First-principles data

Lu2Ni12P7 in P-6, +1.5% biaxial strain in the (0001) plane
functional: PET-OMAD-S (machine-learned potential)
volume: 12.0 Å³ per atom

RbKSe$_3$ (rubidium potassium selenide) in Cmc2$_1$
functional: MACE-MPA-0 (machine-learned potential)
shear modulus (Hill average): 6.48 GPa
Young's modulus (Hill average): 16.77 GPa
Poisson's ratio (Hill average): 0.295
longitudinal speed of sound in a polycrystal: 2.540 km/s
transverse speed of sound in a polycrystal: 1.369 km/s
elastic Debye temperature: 139.4 K

Cd$_4$SnSiO$_8$ in F$\bar{4}$3m
functional: SevenNet-0+D3(BJ) (machine-learned potential)
lowest optical phonon at the zone centre (negative if imaginary): 58.91 cm⁻¹

Pd$_3$Ge (palladium germanide) in Pm$\bar{3}$m
functional: DFT (PBE)
energy of formation: -0.37 eV per atom

wurtzite BP
functional: DFT (PBEsol)
static permittivity: 9.4
experimental value: BP (zincblende, F-43m): static permittivity = 11 (300 K)

CdMgHg$_2$STe$_3$ in Aem2
functional: PET-OMat-S (machine-learned potential)
shear modulus (Hill average): 13.29 GPa
Young's modulus (Hill average): 35.54 GPa
highest zone-centre vibration of the computed cell: 319.7 cm⁻¹
energy relative to the Pm order: -0.129 meV/atom
Poisson's ratio (Hill average): 0.337
longitudinal speed of sound in a polycrystal: 3.017 km/s

GaAlPSb in Pmm2
functional: DFT (PBEsol)
theoretical smallest direct gap: 0.341 eV

LuCuSn in P63mc, +1.6% biaxial strain in the (10-10) plane
functional: DFT (PBEsol)
density of states within about 0.2 eV of the Fermi level: 0.154 states/eV per atom
energy relative to the unstrained cell: 4.800 meV/atom
mean in-plane stress, positive in tension: 2.550 GPa

Ga2AlPAs2 in P3m1
functional: MACE-MPA-0 (machine-learned potential)
bulk modulus: 77 GPa

CoCu$_3$ intermetallic in C2/m
functional: DFT-LDA
net moment: 0.35 μB per atom

ilmenite-type MnSnO$_3$
functional: DFT (PBE)
volume: 12.4 Å³ per atom
experimental value: volume = 12.02 Å³/atom (diffraction)

CsCl-type NbRu
functional: revTPSS
theoretical band gap: 0.00 eV